Formula & Space group & Case & Method & Remark & Result & observed \\
\hline
PbMgS2 & R3m & - & GLLB-SC & doubtful & hole mass (harmonic mean over directions) 0.834 m_e & - \\
CuZr & Cm & - & PBEsol & - & density of states within about 0.2 eV of the Fermi level 0.979 states/eV per atom & - \\
AlGa3P4 & No. 38 & under 3 GPa pressure & GW (G0W0 from PBEsol) & - & calculated band gap 2.06 eV & - \\
cubic TiBaO3 & - & uniaxial ε_[001] = +2%, ε_⊥ = 0 & PBEsol+U & doubtful & hole mass (harmonic mean over directions) 1.087 m_e & - \\
AlGaN2 & No. 156 & ε_[1-100] = +1.5%, uniaxial & PBEsol & - & volume 11.0 Å³/atom & - \\
PtPdRb4C4 & No. 12 & [010], [100] shear strain component = +4.5% & PBEsol & doubtful & hole mass (harmonic mean over directions) 0.522 m_e & - \\
TiHfCl6 & No. 149 & under 3 GPa pressure & LDA & - & calculated band gap 0.00 eV & - \\
Sn3SiGe4 & No. 146 & - & GFN1-xTB (tight binding) & - & volume 23.8 Å³/atom & - \\
NbHf3N4 & No. 166 & biaxially strained by -2% in the (0001) plane & RPBE & - & energy relative to the unstrained cell 12.58 meV/atom; mean in-plane stress, positive in tension -8.752 GPa & - \\
Al2GaFe & No. 136 & - & PBE & - & net moment 0.00 μB/atom & - \\
rock-salt ZnO & Fm-3m & - & HSE06 & - & calculated smallest direct gap 3.860 eV & ZnO (hexagonal, P63mc): band gap 3.35 eV \\
Ti2HfPb3O9 & No. 65 & - & LDA & - & longest distance from Hf to its first shell of neighbours 2.052 Å & - \\
delta-TiH2 & No. 225 & - & PBEsol & - & density of states within about 0.2 eV of the Fermi level 0.561 states/eV per atom; mean Fermi velocity 1.949 10⁵ m/s & - \\
Sn2GeSi & Pmm2 & - & PBEsol & doubtful & density of states within about 0.2 eV of the Fermi level 0.069 states/eV per atom & - \\
CuLiSi & No. 189 & - & SevenNet-0 (machine-learned potential) & - & shear modulus (Hill average) 24.66 GPa; Young's modulus (Hill average) 67.26 GPa; elastic constant C11 122.3 GPa; elastic constant C12 90.19 GPa; elastic constant C13 58.60 GPa; elastic constant C33 99.13 GPa & - \\
Au6Cs4S5 & No. 157 & ε_[0001] = +1%, uniaxial & PBEsol & - & volume 32.3 Å³/atom & unstrained Au6Cs4S5 (P31m): volume 32.04 Å³/atom (diffraction) \\
CrBr2 & P-1 & +0.5% biaxial strain in the (001) plane & LDA & - & largest spin moment on one atom 4.016 μB & - \\
BaSr2Co2O6 & I4/mmm & - & r²SCAN & - & net moment 0.00 μB/atom & - \\
Ta2TiVC4 & C2/m & +2% uniaxial strain along [010] & PBEsol & - & lattice constant a 10.06 Å; lattice constant b 3.136 Å; lattice constant c 5.302 Å; density 10.26 g/cm³; mean distance to the nearest neighbour 2.147 Å; shortest distance from V to its first shell of neighbours 2.123 Å & - \\
SnTi3O8 & P3m1 & - & PBE & - & density 2.084 g/cm³; mean distance to the nearest neighbour 1.821 Å; lattice constant a 6.035 Å; lattice constant c 9.860 Å; mean distance from the Sn site to its 4 nearest neighbours 1.937 Å & - \\
ZrSi5N8 & No. 82 & - & PET-OMAD-S (machine-learned potential) & - & elastic constant C11 215.7 GPa; elastic constant C12 307.3 GPa; elastic constant C13 179.1 GPa; elastic constant C33 256.9 GPa; elastic constant C44 109.5 GPa & - \\
SnSi & No. 216 & biaxially strained by -4.5% in the (111) plane & PET-MAD-S 1.6+D3(BJ) (machine-learned potential) & - & volume 25.3 Å³/atom & - \\
B3 AlAs & - & uniaxial ε_[001] = +2.4%, ε_⊥ = 0 & PBE & without LO-TO splitting & top optical phonon 337 cm-1 & unstrained AlAs (zinc blende, F-43m): highest zone-centre phonon 363 cm⁻¹ (Raman) \\
Bi2Sb4Se6Te3 & - & 2D slab, biaxial strain ε_∥ = +1.2% & PBE+D3(BJ) & - & hole mass (harmonic mean over directions) 0.895 m_e & - \\